Simulation summary

| Compound | Space group | Case | Functional | Remark | Result | experiment |
|---|---|---|---|---|---|---|
| (0001)-oriented C40 NbSi2 surface | P6222, No. 180 | 10.9 Å film | r²SCAN | - | average nearest-neighbor distance ⟨dNN⟩ 2.576 Å; film thickness (nucleus to nucleus) 8.835 Å; shortest interatomic distance 2.548 Å | - |
| ordered In0.25Ga0.5Al0.25As | P3m1, No. 156 | neutral As vacancy (VAs) (next to 3 Ga and 1 In), 32-atom cell | GGA-PBE | - | calculated E_LUMO − E_HOMO 0.000 eV | - |
| (100)-oriented ordered Ga0.2Al0.8Sb surface | Imm2, No. 44 | 4.4 Å film | r²SCAN | - | average nearest-neighbor distance ⟨dNN⟩ 2.612 Å; film thickness (nucleus to nucleus) 2.730 Å; shortest interatomic distance 2.600 Å | - |
| YAl3O6 | C2/m | neutral Al vacancy (6-fold site), 30-atom cell | LDA | - | calculated largest eigenvalue gap in the neighborhood of the Fermi level 4.457 eV; calculated E_LUMO − E_HOMO 0.000 eV | - |
| Si2GeN4 | P21/m, No. 11 | - | MACE-MPA-0+D3(BJ) (machine-learned potential) | - | formation enthalpy -0.92 eV atom⁻¹ | - |
| Cu2Sc2Sr3O5S2 | I4/mmm, No. 139 | - | GGA-PBE | - | calculated largest eigenvalue gap in the neighborhood of the Fermi level 1.980 eV; calculated E_LUMO − E_HOMO 1.980 eV | band gap = 3.3 eV (polycrystal, 295 K, diffuse reflectance) |
| (11-20)-oriented ZnSiN2 surface | R-3m, No. 166 | 5.6 Å film | GGA-PBEsol | - | E_surf 1.69 J/m^2 | - |
| LiSbTe2 | P-3m1, No. 164 | - | GGA-PBE | - | bulk modulus B0 31 GPa | - |
| (100)-oriented θ-Al2O3 surface | C2/m, No. 12 | 17.3 Å film | GGA-PBEsol | - | E_surf 0.77 J/m^2 | Al2O3 (phase not stated): mean surface energy = 0.9 J/m² |
| MoSeTe | P-3m1, No. 164 | neutral Se vacancy (VSe), under +1.2% of biaxial strain in the (0001) plane (on the ordered crystal's own axes), 24-atom cell, from the pure elements | vdW-DF-C09 | doubtful: it includes the strain energy of another functional's geometry | formation energy 3.68 eV | - |
| ordered Hg0.5Zn0.5Se | R3m, No. 160 | - | LDA | - | volume per atom 24.8 Å³/atom | - |
| (001)-oriented Ni surface | - | 5.2 Å film | GGA-PBEsol | - | magnetic moment per atom 0.70 Bohr magnetons per atom | - |
| ordered In0.25Ga0.25Al0.5N | Pm, No. 6 | neutral N vacancy (VN) (site 3 of 4), 32-atom cell | MS2 | - | net spin magnetic moment per cell 0.993 μB; largest atomic spin magnetic moment 0.141 μB | - |
| lautite (CuAsS) | - | - | SevenNet-0 (machine-learned potential) | - | volume per atom 19.8 Å³/atom | volume = 19.35 Å³/atom (298 K, diffraction) |
| Al2TaNbO8 | Pnc2 | Hf substituting for Ta, 1 in 4 | r²SCAN | - | a-axis length 4.777 Å; length of lattice vector b 4.493 Å; lattice parameter c 11.32 Å; average distance from the impurity site to the 6 nearest atoms 2.082 Å; relative change in volume per atom 1.012 % | - |
| (100)-oriented AlGa2P3 surface | Imm2, No. 44 | 5.8 Å film | LDA | doubtful: it includes the strain energy of another functional's geometry | E_surf 1.08 J/m^2 | - |
| TaMoN2 | P-6m2 | Ti substituting for Ta, 1 in 9 | PET-OMat-S (machine-learned potential) | - | substitutional energy -1.42 eV | - |
| MnTe2 | Pa-3 | (001) surface, 10.1 Å film | GGA-PBE | - | film thickness (nucleus to nucleus) 8.600 Å | - |
| wurtzite SiC | - | - | GGA-PBE | - | volume per atom 10.5 Å³/atom | volume = 10.34 Å³/atom (diffraction) |
| (110)-oriented PdYGe surface | F-43m, No. 216 | 9.1 Å film | GGA-PBEsol | doubtful | density of states N(E) averaged over approximately EF ± 0.2 eV 0.468 states/eV per atom | - |
| ordered Mg0.5Hg0.5I2 | P21/m, No. 11 | neutral Mg vacancy (VMg), 24-atom cell, from the pure elements | PBE+D3(BJ) | - | formation energy 3.96 eV | - |
| (100)-oriented In2AlSc3N6 surface | C2/m, No. 12 | 4.7 Å film | LDA | - | vacuum work function 4.17 eV | - |
| SrF2 | Pnma | (010) surface, 5.7 Å film | HSE06@PBE | - | ionization potential 9.17 eV | SrF2 (Fm-3m): ionisation energy = 10.96 eV (printed as work function, Fermi energy plus half the gap) |
| Al2Hf6CN | C2/m, No. 12 | - | GGA-PBEsol | - | shortest interatomic distance 2.223 Å | - |